C5H4O3N2 (Cmc21): theory against experiment

### Volume
| source | value | notes |
|---|---|---|
| r²SCAN+rVV10 | 9.02 Å³/atom | calculated |
| measured | 9.65 Å³/atom | 298 K, diffraction |